FeRaLiF₆ in P312, neutral interstitial radium, 27 atoms per supercell; r2SCAN meta-GGA; total spin moment per cell 13 μ_B; maximum atom-resolved spin moment 3.780 μ_B
CdMgTe₂ (110) surface in Pmc2₁, 11.9 Å thick layer; r²SCAN+D4; ionization potential 5.81 eV
MnGe2 in I4/mcm, Zn substituting for Mn, 1 in 8; r²SCAN+rVV10 (remark: doubtful: it includes the strain energy of another functional's geometry); substitution energy E_sub 0.87 eV
VCuGa2 in P4/mmm, Ag substituting for Cu, 1 in 8; GGA-PBEsol; substitution energy E_sub 0.69 eV
Sc₄S₃ in Cmmm, tellurium incorporated on the sulfur sublattice (site 1 of 2), 1 out of 12; PET-OMAD-S (machine-learned potential); substitution energy E_sub 2.31 eV
Ga₃Pd₂Y₃Ge (101̄0) surface in P6̄2m, 19.1 Å thick layer; GGA-PBEsol; DOS within ~0.2 eV of E_F 0.452 states/eV per atom
Ti3Nb2Al2C3 in R-3m, neutral C vacancy (next to 3 Nb and 3 Ti), 40-atom cell, from the pure elements; rMS-RPBEl (remark: doubtful: it includes the strain energy of another functional's geometry); defect formation enthalpy ΔH_f 2.12 eV
wurtzite ZnO; GGA-PBEsol; mean atomic volume 11.8 Å³ per atom; vs lab value: volume 11.90 Å³/atom (293 K, diffraction)
MnP-type PdSi in Pnma, cobalt incorporated on the palladium sublattice, 1 out of 16; r2SCAN meta-GGA; unit cell dimension a 5.556 Å; unit-cell parameter b 3.425 Å; c-axis lattice parameter 6.116 Å; ⟨d⟩ from the doped site to its 10 NNs 2.579 Å; change in average atomic volume -1.427 %
YMn6Sn6 in P6/mmm, Ti substituting for Mn, 1 in 18; GGA-PBEsol (remark: doubtful); DOS within ~0.4 eV of E_F 0.606 states/eV per atom; spin polarization near E_F -9.60 %; total spin moment per cell 34.84 μ_B; maximum atom-resolved spin moment 2.470 μ_B
FeCo in P6̄m2, neutral cobalt vacancy, 36 atoms per supercell; PBEsol+DMFT; highest long-lived on-site d-electron moment in the paramagnetic (PM) phase 1.827 μ_B; largest unscreened (instantaneous) d-shell local moment 2.406 μ_B
HfPt2Cu in I4/mmm, (100) surface, 7.9 Å film; r²SCAN+SOC; DOS within ~0.2 eV of E_F 0.783 states/eV per atom
Mg2NiSi in P63/mmc, (10-10) surface, 3.5 Å film; v2-sregTM; vacuum work function 2.80 eV
Heusler AlCo₂Ta (110) surface, 8.3 Å thick layer; SevenNet-l3i5 (machine-learned potential); E_surf 1.86 J/m^2
Ir₈Nb (110) surface in I4/mmm, 17.4 Å thick layer; r²SCAN+SOC; DOS within ~0.2 eV of E_F 0.935 states/eV per atom
ZnLaCa (110) surface in I4mm, 7.6 Å thick layer; HSE06 hybrid DFT; vacuum work function 2.83 eV
PdSrTe in Fdd2; PBE0; theoretical band-gap energy 1.28 eV
Ag₄Au₃ (100) surface in C2/m, 12.3 Å thick layer; PET-OMat-S (machine-learned potential); E_surf 0.83 J/m^2
Sn₃PdBa, (100) thin film, film thickness ~10 Å; GGA-PBEsol; unit cell dimension a 4.878 Å; unit-cell parameter b 11.12 Å; mean nearest-neighbour distance 2.831 Å; thickness between the outermost atoms 7.562 Å
Ir₃Se₂Te₄ (110) surface in C2/m, 15.4 Å thick layer; N12 (remark: doubtful: it includes the strain energy of another functional's geometry); E_surf 1.02 J/m^2
In₃BiTe₆, neutral tellurium antisite on the indium site (6-fold site) in a sheet, 40 atoms per supercell; DFT-LDA; theoretical highest occupied to lowest unoccupied eigenvalue gap 0.000 eV
Sn₃TaS₄Se₄ in Pm, two-dimensional crystal, layer count 1; HSE06+D3(BJ) (remark: doubtful); vacuum work function 5.46 eV
zircon VScO₄, bismuth incorporated on the scandium sublattice, 1 out of 6; HSE06 hybrid DFT; theoretical max. energy gap near E_F 3.367 eV; theoretical highest occupied to lowest unoccupied eigenvalue gap 3.367 eV; vs lab value: undoped VScO4 (I41/amd): optical gap 3.49 eV (77 K, lowest band of the luminescence excitation spectrum)
Ag₈Au₃, (100) thin film, roughly 9 Å in thickness, corresponding to a {510} face of the cubic parent; r2SCAN meta-GGA; vacuum work function 4.23 eV